formula  space group  experimental value  functional  B$_0$ [GPa]
tetragonal CsFe$_2$P$_4$  #139  -  r2SCAN  65
hexagonal CsCuNi$_3$O$_8$  #194  -  r²SCAN+U  58
orthorhombic Mg$_2$PdO$_4$  #74  -  r2SCAN  153
NbFe2C2  P-1  -  r²SCAN+rVV10  160
trigonal CoMo$_3$S$_8$  #156  -  r2SCAN  41
monoclinic zirconium titanate (ZrTiO$_4$)  #12  ZrTiO4 (columbite-type (alpha-PbO2), disordered cations, Pbcn): bulk modulus 144 GPa (ceramic, 300 K, high-pressure x-ray diffraction)  r2SCAN  170
monoclinic LiBe$_4$In$_4$Al$_5$Si$_6$N$_{20}$  #7  -  r2SCAN  198
Nb2VCrAs4 (niobium vanadium chromium arsenide)  P2/m  -  r2SCAN  120
rhombohedral Pa$_2$GeS  #166  -  r2SCAN  125
NaNiMn12Fe3W6O36  P1  -  r²SCAN+U  126
tetragonal ZrNb$_3$Fe$_8$  #115  -  PBEsol  215
Pb9Ti5O28  P-1  -  r²SCAN+U+rVV10  162
orthorhombic LiFeGeO$_4$  #20  -  r²SCAN+U  50
triclinic In$_3$WO$_6$  #2  -  r²SCAN+U  182
monoclinic CaYMgNbO$_6$  #4  -  r2SCAN  159
tetragonal Ba$_6$Hf$_3$TaMoTcO$_{18}$  #99  -  r2SCAN  172